GFN1-xTB (tight binding) gives Co3 Pd1 Si4 [R3] a cell volume per atom of 12.3 A^3/atom.
optB88-vdW predicts that Mg1 O2 Zn1 [Cm] has a cell volume per atom of 12.3 A^3/atom.
r2SCAN predicts that rock-salt hafnium(III) nitride [Fm-3m] has a cell volume per atom of 11.6 A^3/atom. In the lab, it shows a volume of 11.53 Å³/atom (diffraction).
PBE gives TiAl (titanium monoaluminide) [Amm2] a cell volume per atom of 16.4 A^3/atom.